B4 Ti1 V1 [Immm, #71]; r2SCAN; magnetic moment per atom: 0.0 μB/atom
Ce2 Nd2 O7 [Cmcm, #63]; r2SCAN (remark: 4f levels left out); computed E_g^dir: 1.73 eV
Ni6 Pt1 Sb1 [Fm-3m, #225]; r2SCAN; maximum local moment m_max: 0.62 μB; μ_0M_s: 0.44 T; magnitude of the spin polarization at the Fermi level: 49 %; energy change from FM to the most stable non-FM ordering: 20 meV per magnetic atom
Ca3EuTi8F40 [Cm]; PBE0; ρ_calc: 2.79 g cm⁻³; energy relative to competing phases: 26 meV atom⁻¹
Ba1 O6 W2 [C2/m, #12], temperature: 300; r2SCAN+U; r2SCAN+U BTE 4ph share of heat-carrying phonon scattering at room temperature: 7.7 %; phonon mean free path at 50% cumulative lattice thermal conductivity at room temperature (BTE, r2SCAN+U): 12.7 nm
cubic BaSnO3 [Pm-3m], (100) surface, atoms: as cut; HSE06, as a correction to r2SCAN+rVV10 (remark: from the mean of two faces 2.7 eV apart); ionisation energy calculated with HSE06: 5.37 eV; HSE06 electron affinity: 2.73 eV [measured: BaSnO3 (Pm-3m): ionisation energy = 7.01 eV, electron affinity = 3.91 eV]
La1 Rb1 S4 [P4/nbm, #125]; r2SCAN+rVV10; bulk elastic modulus: 42 GPa
Ca1 O6 Sr2 W1 [P21/c, #14]; HSE06; computed E_g: 4.7 eV [measured: optical gap = 3.6 eV (at room temperature, from the onset of optical absorption)]
SrSi6N8 [Imm2]; r2SCAN; ρ_calc: 3.48 g cm⁻³; energy relative to competing phases: -4 meV atom⁻¹; cohesive energy: 5.83 eV atom⁻¹
B6 Ba7 O18 Sn1 [R-3, #148]; r2SCAN; magnetic moment per atom: 0.0 μB/atom
clausthalite (PbSe), C_i; r2SCAN+rVV10, against HSE06's band edges; donor ionization energy: 0.56 eV; acceptor ionization energy: 0.56 eV; depth of the defect's deepest level from the nearer band edge: 0.16 eV
La2 Ni1 S1 [Cmcm, #63]; r2SCAN+rVV10; mean atomic volume: 24 Å^3/atom